DFT results

Formula & Symmetry & System & Method & Remark & Result & experiment \\
\hline
ordered InP$_{0.25}$As$_{0.5}$Sb$_{0.25}$(100) & #121 & 9.2 Å thick film & PBEsol & - & work function 4.62 eV & - \\
Nb$_{2}$TiC & #31 & - & r2SCAN & - & average volume per atom 14.8 A^3/atom & - \\
Cu$_{2}$Pt$_{9}$Ta & #123 & neutral V$_\text{Pt}$ (site 1 of 4), 24 atoms per supercell, pure elements as reference & PBEsol & - & E$_{f}$ 1.83 eV & - \\
ordered Cd$_{0.75}$Hg$_{0.25}$S & #6 & In$_\text{Hg}$, 1 in every 4 substituted & r2SCAN & - & unit-cell parameter a 6.810 Å; cell parameter along the b axis 4.192 Å; cell parameter along the c axis 7.233 Å; average of the 4 shortest interatomic distances from the doping site 2.508 Å; ΔV$_{atom}$/V$_{atom}$ 0.994 % & - \\
SnNi$_{2}$Zr$_{2}$ & #136 & neutral V$_\text{Ni}$, 40 atoms per supercell, pure elements as reference & PBEsol & - & E$_{f}$ 1.46 eV & - \\
Rh$_{5}$Ir$_{4}$ & #139 & neutral O$_\text{i}$, in the rhodium-rich limit, using a cell of 27 atoms & MACE-MPA-0 (machine-learned potential) & - & E$_{f}$ 2.53 eV & - \\
Al$_{2}$NiCo$_{2}$IrTi$_{2}$ & #115 & - & r2SCAN & - & average volume per atom 13.0 A^3/atom & - \\
RuV$_{2}$ & #164 & - & OFR2 & doubtful: it includes the strain energy of another functional's geometry & ΔE$_{f}$ -0.25 eV/atom & - \\
ordered MoReS$_{2.5}$Te$_{0.5}$Se & #6 & - & HSE06+D3(BJ) & - & calculated band-gap energy 0.00 eV & - \\
Sn$_{4}$Cu(101) & #125 & 8.6 Å thick film & HSEsol & doubtful & electronic density of states near the Fermi level (within about 0.2 eV) 0.310 states/eV per atom & - \\
In$_{3}$As$_{2}$Sb & #186 & Si$_\text{As}$ (site 1 of 2), 1 in every 12 substituted & r2SCAN & - & unit-cell parameter a 4.394 Å; cell parameter along the c axis 21.95 Å; average of the 4 shortest interatomic distances from the doping site 2.587 Å; ΔV$_{atom}$/V$_{atom}$ -0.389 % & - \\
ordered Hf$_{0.25}$Zr$_{0.75}$O$_{2}$ & #89 & - & PBEsol & - & ΔE$_{f}$ -3.50 eV/atom & - \\
Pb5S2Se2Te & Cm & Sn substituting for Pb (next to 3 S and 3 Se), 1 in 15 & HSE06 & doubtful: the cells may differ in a second way, such as a distortion that only some of them made, so their differences needn't come from the stated change & calculated largest E$_{g}$ near the Fermi energy 0.849 eV; calculated energy of the lowest unoccupied state relative to the highest occupied state 0.849 eV & - \\
CuPt$_{7}$ & #225 & Sn$_\text{Cu}$, 1 in every 4 substituted & r2SCAN & doubtful & electronic density of states near the Fermi level (within about 0.4 eV) 1.044 states/eV per atom & - \\
ScAlCl6 & R3 & neutral Al-on-Sc antisite, 32-atom cell, from the pure elements & MACE-MPA-0+D3(BJ) (machine-learned potential) & - & E$_{f}$ 2.48 eV & - \\
NiYP & #194 & neutral Ni$_\text{Y}$ (site 1 of 2), 36 atoms per supercell, pure elements as reference & r2SCAN & - & E$_{f}$ 4.32 eV & - \\
Zn$_{2}$MgO$_{3}$ & #164 & - & HSE06 & - & calculated band-gap energy 3.73 eV & Zn2MgO3 (alloy, P63mc): band gap = 3.99 eV (film, optical transmission) \\
GaNi$_{2}$La$_{2}$ & #65 & neutral V$_\text{Ni}$, 30 atoms per supercell, pure elements as reference & r2SCAN & - & E$_{f}$ 0.49 eV & - \\
La2Cd2PSbO2 & P4mm & Si substituting for Sb, 1 in 4 & r2SCAN & - & unit-cell parameter a 4.235 Å; cell parameter along the c axis 9.481 Å; average of the 4 shortest interatomic distances from the doping site 2.725 Å; ΔV$_{atom}$/V$_{atom}$ -1.211 % & - \\
AlGa$_{3}$BAs$_{5}$ & #8 & - & PBEsol & - & average volume per atom 20.6 A^3/atom & - \\
Au$_{2}$CuTe$_{4}$ & #12 & - & r2SCAN & - & electronic density of states near the Fermi level (within about 0.4 eV) 0.479 states/eV per atom & - \\
Pt$_{2}$Co$_{4}$TaTi & #25 & neutral V$_\text{Co}$ (site 3 of 4), 32 atoms per supercell, pure elements as reference & MACE-MPA-0 (machine-learned potential) & - & E$_{f}$ 2.04 eV & - \\
IrIn2BiO8 & Cmmm & (010) surface, 6.9 Å film & r2SCAN+rVV10 & not the ground state & net spin moment 0.17 μB/atom & - \\
Ag$_{2}$S$_{3}$ & #43 & Cu$_\text{Ag}$, 1 in every 12 substituted & HLE16 & - & calculated largest E$_{g}$ near the Fermi energy 1.859 eV; calculated energy of the lowest unoccupied state relative to the highest occupied state 1.859 eV & - \\
VWTa$_{2}$S$_{8}$ & #156 & P$_\text{S}$ (site 6 of 8), 1 in every 24 substituted & HISS & - & total magnetization of the cell 8.888 Bohr magnetons; largest local magnetic moment (spin contribution) 1.195 Bohr magnetons & - \\
Sn$_{3}$Pt$_{2}$ & #194 & Rh$_\text{Sn}$ (6-fold site), 16.7% Rh doping & PBEsol+DMFT & - & largest long-lived d-shell local moment in the paramagnetic state 0.135 Bohr magnetons; max. instantaneous d moment 1.203 Bohr magnetons & - \\
Li2CaZrAs4 & P4mm & Mg substituting for Li, 12.5% Mg & r2SCAN & - & unit-cell parameter a 3.828 Å; cell parameter along the c axis 10.53 Å; average of the 8 shortest interatomic distances from the doping site 2.693 Å; ΔV$_{atom}$/V$_{atom}$ 1.046 % & - \\
GaCuMn(10$\bar{1}$0) & #189 & 20.1 Å thick film & PBEsol & - & work function 4.66 eV & - \\
beta-CuCNS & P63mc & B substituting for Cu, 1 in 8 & r2SCAN & - & unit-cell parameter a 3.766 Å; cell parameter along the c axis 10.83 Å; mean dopant–nearest-neighbour distance 1.364 Å; ΔV$_{atom}$/V$_{atom}$ -1.966 % & - \\
Bi4TeSeS & No. 11 & - & PBEsol+D3(BJ) & doubtful: it includes the strain energy of another functional's geometry & energy of mixing ΔE$_{mix}$ (reference states: Bi$_{4}$Se$_{2}$S and Bi$_{4}$Te$_{2}$S, both in space group R$\bar{3}$m) 7.368 meV/atom & - \\
A15 PdV$_{3}$ & - & - & HISS & - & electronic density of states near the Fermi level (within about 0.4 eV) 0.717 states/eV per atom & - \\
TlRbCsSb(010) & #44 & 9.3 Å thick film & HSEsol & - & calculated lowest direct bandgap 0.532 eV & - \\